Calculated properties

NiCu (P6̄m2) by DFT-LDA (remark: doubtful) → density of states within about 0.2 eV of the Fermi energy 0.898 states/eV per atom, electron spin polarization in an energy window around EF -18.97 %
AlB2N3 (Cm), -1% uniaxial strain along [001] by GW (G0W0 from PBE) → calculated Eg (direct) 4.609 eV
SnO2 (P-3m1) by DFT-LDA → ΔEf -1.7 eV per atom [experiment: SnO2 (rutile, P42/mnm): formation enthalpy -580 kJ/mol]
Al4As3Sb (R3m) by mBJ → CBM effective mass 0.37 mₑ
PdCuIn (P3m1) by GGA-PBE → density of states within about 0.2 eV of the Fermi energy 0.370 states/eV per atom, mean Fermi velocity ⟨vF⟩ 8.171 10⁵ m/s
niobium phosphide (NbP) (I4₁md) by GGA-PBEsol → wavenumber of the lowest-lying optical phonon at the Brillouin zone centre (negative if imaginary) 180.5 cm⁻¹
AlGa3O6 (R3), -0.8% biaxial strain in the (10-10) plane by PBE+D3 → calculated bandgap energy 3.4 eV [experiment: Al0.5Ga1.5O3 (alloy, monoclinic beta, C2/m): band gap 5.15 eV (film, XPS energy loss onset)]
WCrN (P4/nmm), +2% uniaxial strain along [110], other dimensions held by GGA-PBE → density of states within about 0.2 eV of the Fermi energy 0.525 states/eV per atom, energy relative to the unstrained structure 7.534 meV per atom, axial stress under uniaxial loading (tensile positive) 11.82 GPa
ScInN₂ (C2/m), under +2.25% shear between [001] and [010] by GGA-PBEsol → average nearest-neighbour interatomic distance 2.244 Å, minimum distance from N to its nearest neighbors 2.214 Å, longest N–X distance (X = first-shell neighbor) 2.345 Å
LaAgV₂O₆ (P4/mmm), at a pressure of 8 GPa by MACE-MPA-0 (machine-learned potential) → volume per atom 11 Å3/atom
VHfS₂Se₂, two-dimensional crystal, in-plane εxx = εyy = +1.5% by DFT-LDA → magnetic moment 0.2 μB/atom
WPt₂Se₆, two-dimensional crystal, in the unit cell of WPt₂S₆ by GGA-PBE (remark: doubtful: the average over energy may be far from the value at the Fermi level itself, and can even change the other way) → density of states within about 0.2 eV of the Fermi energy 0.661 states/eV per atom
Co₅Ag₂Cu (P3m1) by GGA-PBEsol → a-axis lattice constant 2.586 Å, cell length c 16.94 Å, D_calc 9.710 g/cm3, average nearest-neighbour interatomic distance 2.486 Å
orthorhombic lithium copper vanadate, (010) in-plane biaxial strain of -1.5% by MACE-MPA-0 (machine-learned potential) → energy relative to the unstrained structure 2.164 meV per atom, ⟨σ∥⟩ (tension positive) -2.174 GPa
hcp elemental silver (P6₃/mmc), +0.5% axial strain in the [0001] direction by GGA-PBE → volume per atom 18 Å3/atom [experiment: unstrained Ag (P63/mmc): volume 17.81 Å³/atom (diffraction)]
Y₂OTe₂ (P6̄m2) by GGA-PBE → calculated bandgap energy 0.6 eV
PbS₂O₅ (P2₁/c), (001) in-plane biaxial strain of +1% by HSE06@PBE → calculated bandgap energy 5.0 eV
Mn₂Ni₄TlGa (R3̄m) by vdW-DF-cx → magnetic moment 1.0 μB/atom
BaSrHfTiO₆ (F4̄3m), in the unit cell of BaSrHfZrO₆ by PW91 → calculated Eg (direct) 2.186 eV
m-zirconium dioxide by rigid-ion Morse (force field) → volume per atom 12 Å3/atom [experiment: volume 11.72 Å³/atom (diffraction)]
Ba₂Sb (I4/mmm) by GGA-PBEsol → ΔEf -0.9 eV per atom
BaSrAs₄O₁₂ (P2/m) by RPBE → CBM effective mass 0.48 mₑ
Hf3ZrS6Se2 (Pm), +4.5% biaxial strain in the (001) plane, other dimensions held by PBE+D3(BJ) → CBM effective mass 0.66 mₑ
GeYInSe₄ (I4̄m2) by MACE-MPA-0 (machine-learned potential) (remark: without LO-TO splitting) → ω_max(Γ) 179 cm⁻¹
La₂AuAgAl₆ (P4mm), +2% strain along the [010] axis, no transverse cell relaxation by GGA-PBEsol → average nearest-neighbour interatomic distance 2.678 Å, minimum distance from Al to its nearest neighbors 2.499 Å, longest Al–X distance (X = first-shell neighbor) 2.723 Å
L12 FePd₃ by PET-OMat-S (machine-learned potential) → volume per atom 15 Å3/atom
TiWCN (R3m) by PET-MAD-S 1.6 (machine-learned potential) → ΔEf -0.8 eV per atom
La₂FeAlO₆ (R3̄) by PET-OMat-S (machine-learned potential) (remark: without LO-TO splitting) → ω_max(Γ) 597 cm⁻¹
wurtzite AlSb (P63mc), +4.5% shear strain between [11-20] and [0001] by GGA-PBE → energy relative to the unstrained structure 4.363 meV per atom, tangential stress 1.025 GPa
Sc₅InN₆ (C2/m), (001) in-plane biaxial strain of +0.8% by MACE-MPA-0+D3(BJ) (machine-learned potential) → volume per atom 12 Å3/atom
Mo₂SSe₃, two-dimensional crystal, in-plane εxx = εyy = -0.8% by HSE06@PBE → calculated Eg (direct) 2.024 eV
GeBi₂Te₄ (I4̄m2) by GGA-PBEsol → a-axis lattice constant 6.134 Å, cell length c 12.05 Å, D_calc 7.332 g/cm3, average nearest-neighbour interatomic distance 3.002 Å [experiment: GeBi2Te4 (hexagonal, R-3m): density 7.54 g/cm³]